Within DFT (r2SCAN), titanium tetrafluoride (I4/mmm, #139) is found to have a volume of 12.2 Å^3/atom.
Ca5Si2N6 (C2/m, #12) was studied in DFT (r2SCAN), where its volume equals 14.2 Å^3/atom.
V2Hf (I4_1/amd, #141) was studied in DFT (r2SCAN), where its volume equals 16.8 Å^3/atom. Experiment gives V2Hf (Fd-3m) a volume of 16.80 Å³/atom (diffraction).
Ni2PuSi2 (I4/mmm, #139) was studied in DFT (r2SCAN), where its volume equals 15.0 Å^3/atom.
Within r²SCAN+rVV10, PbPo(BO3)2 (R-3) is found to have a volume of 13.2 Å^3/atom.
Within r²SCAN+rVV10, sodium iodate (Pnma, #62) is found to have a volume of 14.3 Å^3/atom. In experiments on it, the volume is 14.94 Å³/atom (diffraction).
Within r²SCAN+rVV10, TiThSb (I4/mmm, #139) is found to have a volume of 25.4 Å^3/atom.
DyRbO2 (R-3m, #166) was studied in DFT (r2SCAN), where its volume equals 17.1 Å^3/atom. Experimentally, DyRbO2 (R-3m) has a volume of 16.96 Å³/atom (diffraction).
Within DFT (r2SCAN), antiperovskite SnY3C is found to have a volume of 23.4 Å^3/atom.
Within DFT (r2SCAN), PdTiGe (Pnma, #62) is found to have a volume of 15.5 Å^3/atom. In the lab, PdTiGe (P-62m) shows a volume of 15.52 Å³/atom (293 K, diffraction).
Within r²SCAN+rVV10, yttrium oxyfluoride (P-3m1, #164) is found to have a volume of 13.2 Å^3/atom. Experiment gives YOF (R-3m) a volume of 13.10 Å³/atom (diffraction).
Within DFT (r2SCAN), GaRh2La2 (C2/c, #15) is found to have a volume of 22.0 Å^3/atom.
BaZnGe (P-6m2) (no spin) was studied in DFT (PBE), where its volume equals 28.1 Å^3/atom. Measurements on BaZnGe (P63/mmc) find a volume of 27.68 Å³/atom (diffraction).
Within r²SCAN+D4, AlGeSe (R-3m, #166) is found to have a volume of 24.3 Å^3/atom.
Within r²SCAN+rVV10, BiRa3BO3 (R3m, #160) is found to have a volume of 26.6 Å^3/atom.
Zn2CO4 (Pnma, #62) was studied in DFT (r2SCAN), where its volume equals 9.4 Å^3/atom.
Ni3LaCa (Aem2, #39) was studied in DFT (r2SCAN), where its volume equals 18.4 Å^3/atom.
Within DFT (PBE), PdHf2 (I4/mmm, #139) is found to have a volume of 19.6 Å^3/atom. In the lab, PdHf2 (I4/mmm) shows a volume of 19.48 Å³/atom (diffraction).
Ac2MgThO6 (P4/mmm) was studied in DFT (r2SCAN), where its volume equals 15.6 Å^3/atom.
NdLiSe2 (I4_1/amd, #141) was studied in r²SCAN+rVV10, where its volume equals 25.1 Å^3/atom.
NbAsSe2 (R-3m) was studied in DFT (r2SCAN), where its volume equals 24.1 Å^3/atom.
ZrInS2 (R-3m, #166) was studied in DFT (r2SCAN), where its volume equals 24.8 Å^3/atom.
Within r²SCAN+D3, La2BrClF4 (R3m, #160) is found to have a volume of 19.5 Å^3/atom.
Within DFT (r2SCAN), NaCuH2 (I-42d) is found to have a volume of 10.6 Å^3/atom.
Within DFT (r2SCAN), La4Na3K3O9 (R3m, #160) is found to have a volume of 17.3 Å^3/atom.
Within r²SCAN+rVV10, Ag3Cs2TeBr3 (P2_1, #4) is found to have a volume of 31.6 Å^3/atom.
Within DFT (r2SCAN), Yb2Cu2In (P4/mbm) is found to have a volume of 20.9 Å^3/atom.
Within r²SCAN+rVV10, CeCsTe4 (P4/nbm, #125) is found to have a volume of 38.5 Å^3/atom.
FeHf2Te2 (R3m) was studied in r²SCAN+rVV10, where its volume equals 24.5 Å^3/atom.
WBiLiO6 (P312, #149) was studied in r²SCAN+rVV10, where its volume equals 11.0 Å^3/atom.
GaLiSi2N4 (I-4, #82) was studied in DFT (r2SCAN), where its volume equals 9.8 Å^3/atom.
Within DFT (r2SCAN), CuScGe (P-62m, #189) is found to have a volume of 16.1 Å^3/atom.